DFT results

SnGe5Si2 (P3m1), -0.5% uniaxial strain along [0001]
functional: r²SCAN
calculated E$_{gap}$: 0.00 eV

3R-molybdenum(IV) sulfide, pressure: 2 GPa
functional: HSE06@PBE
calculated E$_{gap}$: 1.09 eV

cubic Na$_4$Br$_3$Cl (Pm-3m), pressure: 1 GPa
functional: BLYP
calculated E$_{gap}$: 4.45 eV

3C-SiC (F-43m), -1.5% uniaxial strain along [001]
functional: SCAN
calculated E$_{gap}$: 1.50 eV
experimental value: unstrained SiC (β, sphalerite, F-43m): band gap 2.3 eV (298 K)

GaAl4Sb5 (I-4)
functional: RPBE
calculated E$_{gap}$: 1.04 eV
experimental value: Al0.8Ga0.2Sb (alloy, F-43m): band gap 1.49 eV (300 K, cast ingot, p-type 8.6e17 to 2.8e18 cm-3, optical)

ScAlN2 (R-3m)
functional: DFT-LDA
calculated E$_{gap}$: 0.34 eV

cubic lithium sulphide (Fm-3m), pressure: 4 GPa
functional: GGA-PBE
calculated E$_{gap}$: 3.33 eV

hexagonal NbW$_4$C$_5$ (niobium tungsten carbide) (P-6m2)
functional: DFT-LDA
calculated E$_{gap}$: 0.00 eV

orthorhombic caesium niobate (Amm2)
functional: HSE
calculated E$_{gap}$: 5.12 eV

WSeTe, two-dimensional crystal
functional: HSE
calculated E$_{gap}$: 1.84 eV

tetragonal HgBiAlTe$_4$ (mercury bismuth aluminum telluride) (I-4)
functional: HSE06@PBE
calculated E$_{gap}$: 0.48 eV

Al2TeSe (Cm)
functional: HSE06@PBE
calculated E$_{gap}$: 1.52 eV

orthorhombic In$_2$GaP$_3$ (indium gallium phosphide) (Imm2), uniaxial strain ∥ [100]: +1.5%, transverse dimensions constant
functional: HSE06@PBE
calculated E$_{gap}$: 1.69 eV

Au9HgSn2 (C2), +3% biaxial strain in the (001) plane, other dimensions held
functional: r²SCAN
calculated E$_{gap}$: 0.00 eV

hexagonal Ti$_2$AlN (titanium aluminum nitride) (P6$_3$/mmc), -2.4% biaxial strain parallel to (0001)
functional: r²SCAN
calculated E$_{gap}$: 0.00 eV
experimental value: unstrained Ti2AlN (MAX phase, P63/mmc): band gap 0 eV (a metal, no gap)

tetragonal InYAl$_2$N$_4$ (indium yttrium aluminum nitride) (P-42m)
functional: HSE
calculated E$_{gap}$: 2.39 eV

Ni2Ge (Pnma), -1.5% biaxial strain in the (001) plane
functional: DFT-LDA
calculated E$_{gap}$: 0.00 eV

orthorhombic antimony sulfide iodide (Pnma)
functional: HSE06@PBE
calculated E$_{gap}$: 2.20 eV
experimental value: band gap 1.9 eV (powder, room-temperature diffuse reflectance)

triclinic Rb$_4$SnO$_4$ (rubidium tin oxide) (P-1), uniaxial [100] strain of +1%
functional: PBEsol0
calculated E$_{gap}$: 4.31 eV

orthorhombic TaNb$_2$CN$_2$ (Imm2), -3% biaxial strain parallel to (001)
functional: GGA-PBEsol
calculated E$_{gap}$: 0.00 eV

orthorhombic disilicon dinitride oxide (Cmc2$_1$)
functional: HSE06@PBE
calculated E$_{gap}$: 6.40 eV

tetragonal hafnium titanate (I4$_1$md)
functional: GGA-PBE
calculated E$_{gap}$: 2.36 eV
experimental value: HfTiO4 (orthorhombic, Pbcn): optical gap 3.42 eV (nanostructure, nanocrystalline sputtered film, allowed indirect transition, optical transmission)

hexagonal Hf$_3$Al$_3$C$_5$ (hafnium aluminum carbide) (P6$_3$/mmc), -2% biaxial strain parallel to (0001)
functional: optB88-vdW
calculated E$_{gap}$: 0.00 eV

trigonal WTiSeTe$_3$ (P3m1)
functional: DFT-LDA
calculated E$_{gap}$: 0.00 eV